{"formula": "rhombohedral BrMg3NO", "sg": "R3m", "xc": "HSE06", "calculated minimum direct energy gap [eV]": 2.93}
{"formula": "cubic Na3S4V", "sg": "I-43m", "xc": "r²SCAN+rVV10", "calculated minimum direct energy gap [eV]": 1.24, "experiment": "Na3S4V (P-421c): optical gap 2.1 eV (roughly, at an unstated temperature, by diffuse reflectance, on a powder)"}
{"formula": "monoclinic Cd3Na2O4", "sg": "Cm", "xc": "HSE06", "calculated minimum direct energy gap [eV]": 1.58, "ρ_calc [g cm⁻³]": 5.18, "formation energy ΔEcp relative to the most competing phases [meV atom⁻¹]": 57}
{"formula": "monoclinic Ge2O5Rb2", "sg": "C2/c", "xc": "HSE06", "calculated minimum direct energy gap [eV]": 5.09}
{"formula": "orthorhombic AsCdP", "sg": "I2_12_12_1", "xc": "HSE06", "calculated minimum direct energy gap [eV]": 1.77}
{"formula": "tetragonal Cu5PS8W", "sg": "P-4m2", "xc": "HSE06", "calculated minimum direct energy gap [eV]": 1.89}
{"formula": "SiS2", "sg": "R3", "xc": "HSE06", "calculated minimum direct energy gap [eV]": 4.45}
{"formula": "monoclinic AlCa2NbO6", "sg": "P2_1/c", "xc": "HSE06", "calculated minimum direct energy gap [eV]": 5.17}
{"formula": "cubic IScTe", "sg": "F-43m", "xc": "r²SCAN+D4", "calculated minimum direct energy gap [eV]": 1.28}
{"formula": "orthorhombic FS2Y", "sg": "Cmmm", "xc": "HSE06", "calculated minimum direct energy gap [eV]": 1.40}
{"formula": "trigonal Li2Mg4S5", "sg": "P-3m1", "xc": "r²SCAN", "calculated minimum direct energy gap [eV]": 4.43}
{"formula": "Ni2In-type BaH2", "xc": "HSE06+D3", "calculated minimum direct energy gap [eV]": 2.69, "ρ_calc [g cm⁻³]": 4.21, "formation energy ΔEcp relative to the most competing phases [meV atom⁻¹]": 148, "experiment": "BaH2 (Pnma): density 4.21 g/cm³ (298 K)"}